Calculations on Tl₆Si₅ (R3̄c) with HSE06 yield a lowest Γ-point phonon frequency excluding acoustic modes (imaginary reported as negative) of 15.62 cm^-1.
With r²SCAN, we obtain for In₄BiSb₃ (I4mm) (under 2 GPa pressure) (remark: without LO-TO splitting) a highest phonon wavenumber at q = 0 (without LO–TO splitting) of 158 cm^-1.
In the lab, ScVO4 (I41/a) shows a highest zone-centre phonon of 826.1 cm⁻¹ (powder, Raman). With PBEsol, we obtain for ScVO4 (Cmcm) (remark: without LO-TO splitting) a highest phonon wavenumber at q = 0 (without LO–TO splitting) of 928 cm^-1.
With BLYP, we obtain for BaYF₅ (P4/mmm) (ε_biax = -1.5% in the (001) plane) a volume per atom of 14.9 Å³/atom.
With r²SCAN+SOC, we obtain for In₂S₂Se (Cc) a calculated bandgap energy of 1.46 eV.
With PBEsol, we obtain for Pd₃InCu₂ (P3̄m1) a ρλ perpendicular to the c-axis of 9.271 10⁻¹⁶ Ω m², a c-axis resistivity scaling figure of merit (ρ_0λ) of 12.16 10⁻¹⁶ Ω m², a VRH Poisson's ratio of 0.364, an isotropic aggregate V_P of 4.513 km s⁻¹, a S-wave velocity of the polycrystalline material of 2.089 km s⁻¹ and a Debye characteristic temperature from elastic data of 286.0 K.
Calculations on RbKBaSrI₆ (R3) with WC yield a calculated bandgap energy of 4.02 eV.
Calculations on LaLuV₂O₈ (I4̄m2) (using the LuInV₂O₈ cell parameters) with HSE06 (remark: without LO-TO splitting) yield a highest phonon wavenumber at q = 0 (without LO–TO splitting) of 1031 cm^-1.
Calculations on ScHfAg4 (P4/mmm) with HSE06 yield a density of states within about 0.2 eV of the Fermi energy of 0.367 states/eV per atom.
Calculations on gamma-TiCu (P4/nmm) with LDA (remark: without LO-TO splitting) yield a highest phonon wavenumber at q = 0 (without LO–TO splitting) of 318 cm^-1.
Calculations on CaAl₂Se₄ (Cccm) with LDA yield a volume per atom of 23.8 Å³/atom.
With PBEsol, we obtain for Ag2GaAlSe4 (I-4) a calculated lowest direct bandgap of 0.645 eV.
With TM, we obtain for CdCu₆Si (P6̄m2) a density of states within about 0.2 eV of the Fermi energy of 0.315 states/eV per atom.
Calculations on Mo₂CuAl (P4/mmm) (using the Ti₂CuAl cell parameters) with r²SCAN+rVV10 yield a calculated bandgap energy of 0.00 eV.
With r²SCAN, we obtain for Ga₃AlAsSb₂P (Pm) a ΔE_f of -0.36 eV/atom.
With SG4, we obtain for SrCuO2 (Cmcm) a density of states within about 0.2 eV of the Fermi energy of 0.173 states/eV per atom.
Measurements on unstrained SrFeO3 (perovskite, Pm-3m) find a density of 5.488 g/cm³ (from unit-cell volume). Calculations on cubic perovskite SrFeO₃ (Pm3̄m) (ε_[001] = +3%, uniaxial) with r²SCAN yield a D_calc of 5.595 g/cm3, an average nearest-neighbor distance ⟨d_NN⟩ of 2.070 Å, a shortest Fe nearest-neighbour distance of 1.898 Å, a longest Fe bond length in the first coordination shell of 1.971 Å and an average transverse strain of -0.811 %.
Calculations on Mg₅HgO₆ (P3̄m1) with r²SCAN yield a ΔE_f of -2.47 eV/atom.
Calculations on CsGeTeS2 (P1) with r²SCAN+D3(BJ)-ATM (remark: doubtful: it includes the strain energy of another functional's geometry) yield a ΔE_f of -0.72 eV/atom.
With r²SCAN, we obtain for HfMoGe₄ (C2/m) a D_calc of 9.534 g/cm3, an average nearest-neighbor distance ⟨d_NN⟩ of 2.732 Å, a lattice constant a of 9.142 Å, a cell length b of 3.356 Å, a lattice parameter c of 6.901 Å and a β angle of the conventional unit cell of 111.6 degrees.
With HSE06+D3(BJ), we obtain for Zr₂IClBr₄ (Pm) a ΔE_f of -1.74 eV/atom.
Calculations on GaScIn₂N₄ (I4/mmm) (under 8 GPa pressure) with HSE06 yield a calculated bandgap energy of 2.16 eV.
Calculations on Sc2PbTiO6 (R3) with MACE-MPA-0 (machine-learned potential) yield a volume per atom of 12.8 Å³/atom.
With AM05, we obtain for Na₂LiSbSe₄ (I4̄) a m_e* of 0.84 m0.